Calculated properties

formula & symmetry & functional & volume [Å³ per atom] & measured \\
\hline
TiGeSb & Pnma, No. 62 & r2SCAN & 19 & TiGeSb (P4/nmm): volume = 18.76 Å³/atom (295 K, diffraction) \\
Na$_{3}$GaP$_{2}$ & Ibam, No. 72 & r²SCAN+rVV10 & 22 & - \\
BiReO5 & P21 & r²SCAN+rVV10 & 16 & - \\
TaI$_{2}$Cl$_{2}$ & Immm, No. 71 & r²SCAN+rVV10 & 30 & - \\
BaPb$_{2}$I$_{6}$ & P-6m2, No. 187 & HSE06+D3 & 44 & - \\
CsBi2F7 & Fm-3m & r2SCAN & 19 & - \\
Cs3MnBr5 & I4/mcm & r²SCAN+rVV10 & 38 & volume = 39.83 Å³/atom (diffraction) \\
HfAuGa & P-6m2, No. 187 & PBE & 19 & - \\
K$_{4}$AuTlSn$_{3}$ & Cc, No. 9 & r2SCAN & 38 & - \\
ZnPdO$_{3}$ & R3c, No. 161 & vdW-DF-cx & 10 & - \\
KNa$_{2}$Be$_{3}$Sb$_{3}$ & P3m1, No. 156 & HSEsol & 24 & - \\
In$_{5}$P$_{3}$Te$_{3}$ & Pmm2, No. 25 & r²SCAN+rVV10 & 30 & - \\
NaBaAs & P6$_{3}$/mmc, No. 194 & PBE & 31 & - \\
Cs$_{6}$CaP$_{2}$Te & R-3m, No. 166 & PBE & 54 & - \\
Ga2ZrI6 & R-3 & r²SCAN+rVV10 & 38 & - \\
K$_{2}$NaNiF$_{6}$ & Fm-3m, No. 225 & r²SCAN+U & 14 & - \\
Sr$_{4}$P$_{2}$Te & R-3m, No. 166 & HSE06 & 34 & - \\
PbPdF$_{4}$ & I4/mcm, No. 140 & r²SCAN+rVV10 & 15 & - \\
La$_{2}$InSn$_{2}$ & Pbam, No. 55 & r2SCAN & 31 & - \\
LiMnO2 & Cmc21 & r²SCAN+U+rVV10 & 10 & LiMnO2 (Pmmn): volume = 9.23 Å³/atom (diffraction) \\
Cs$_{3}$KAg$_{4}$ & Pm-3m, No. 221 & PBE & 55 & - \\
KSrRh$_{4}$As$_{4}$ & P4/mmm, No. 123 & r2SCAN & 21 & - \\
LiCu$_{3}$S$_{2}$ & C2/m, No. 12 & r²SCAN+rVV10 & 15 & - \\
KCuHfSe$_{3}$ & Cmcm, No. 63 & r²SCAN+rVV10 & 23 & - \\
brownmillerite Ba$_{2}$In$_{2}$O$_{5}$ & - & PBE & 18 & volume = 16.97 Å³/atom (diffraction) \\
Li$_{8}$SnSi & P4/m, No. 83 & PBEsol & 16 & - \\
Gd$_{3}$Cu$_{3}$Sb$_{4}$ & I-43d, No. 220 & r²SCAN+rVV10 & 22 & - \\
karrooite (MgTi2O5) & Cmcm & r²SCANh & 11 & volume = 11.37 Å³/atom (diffraction) \\
Cs4PdPb4Te & C2/m & r²SCAN+rVV10 & 42 & - \\
Ra$_{3}$As$_{2}$S$_{8}$ & C2/c, No. 15 & r2SCAN & 29 & - \\
Ge$_{2}$SiO$_{6}$ & P4$_{2}$/mnm, No. 136 & r2SCAN & 9 & - \\
Li$_{2}$CrTiO$_{4}$ & Imma, No. 74 & r²SCAN+U & 9 & - \\